First-principles data

formula	symmetry	system	measured	method	remark	room-temperature resistivity [micro-ohm cm]
fluorite-type PtGa₂	Fm3̄m, No. 225	under 2 GPa	PtGa2 (Fm-3m) at ambient pressure: resistivity = 19.05 μΩ cm (single crystal, 293 K, four-probe)	DFT (PBEsol)	-	10.9
AlB2-type magnesium diboride	-	-0.8% uniaxial strain parallel to [0001]	unstrained MgB2 (AlB2 type, P6/mmm): resistivity = 10 μΩ cm (300 K, clean sample)	DFT (PBEsol)	-	5.6
Ti₂CIn	P6₃/mmc, No. 194	-	resistivity = 20 μΩ cm (300 K)	DFT (PBEsol)	-	11.7
Zr₂CN	R3̄m, No. 166	-	-	DFT (PBEsol)	-	11.7
B2 MgAu	Pm-3m	-	-	DFT (r2SCAN)	-	5.8
ordered Ti₀.₂₅Zr₀.₇₅N	P4/mmm, No. 123	with the lattice vectors of HfZr₃N₄	-	DFT (PBEsol)	-	34.3
hcp Re	P63/mmc	+2.4% biaxial strain in the (0001) plane	unstrained Re (hexagonal, P63/mmc): resistivity = 19.3 μΩ cm (298 K)	DFT (r2SCAN)	-	26.9
Nb₂ZrC₃ (niobium zirconium carbide)	P3̄m1, No. 164	with the lattice vectors of Hf₂ZrC₃	-	DFT (PBEsol)	-	36.1
rock-salt scandium monoselenide	Fm3̄m, No. 225	-	-	DFT (PBEsol)	doubtful	49.9
silver subfluoride (Ag2F)	P-3m1	-	resistivity = 90.9 μΩ cm (in the basal plane, 295 K, conductivity, along metallic layers)	DFT (PBEsol)	-	14.1
La-Pt compound LaPt₅	P6/mmm, No. 191	-	-	DFT (PBEsol)	-	21.7
L12 HfRh₃	-	-	-	DFT (r2SCAN)	-	11.4
AlB2-type titanium diboride	P6/mmm, No. 191	+1.2% uniaxial strain parallel to [11̄00]	unstrained TiB2 (P6/mmm): resistivity = 6.6 μΩ cm (single crystal, 298 K, four-point ac impedance)	DFT (PBEsol)	-	6.7
A15 V₃Pt	Pm3̄n, No. 223	-	-	DFT (PBEsol)	doubtful	150.7
LiIn	Pm-3m	-	-	DFT (PBEsol)	doubtful	11.1
hcp yttrium	-	-	resistivity = 57 μΩ cm (hcp, 293 K)	DFT (r2SCAN)	-	60.9
dhcp silver	-	initial symmetry P63/mmc	Ag (Fm-3m): resistivity = 1.59 μΩ cm (bulk)	DFT (PBEsol)	-	1.8
AuIn2	Fm-3m	-	resistivity = 6.3 μΩ cm (273 K)	DFT (PBEsol)	-	7.6
CoRhAl3	P3m1	-	-	DFT (PBEsol)	-	19.3
fcc aluminum	-	(001) biaxial strain, ε = +0.75%	unstrained Al (Fm-3m): resistivity = 2.65 μΩ cm (293 K)	DFT (r2SCAN)	doubtful: the k-mesh, or the interpolation on it, may be too coarse	2.2
SrAl₂Ge₂ (strontium aluminum germanide)	P3̄m1, No. 164	with the lattice vectors of CaAl₂Ge₂	-	DFT (PBEsol)	-	43.7
B1 titanium carbide	-	+2.25% shear, axes [110] and [001]	unstrained TiC (Fm-3m): resistivity = 58.8 μΩ cm (298 K)	DFT (PBEsol)	-	12.1
L12 YPt3	Pm-3m	+2% biaxial strain in the (001) plane	-	DFT (PBEsol)	-	15.8
WIr2Ti	P4/mmm	-	-	DFT (PBEsol)	-	19.6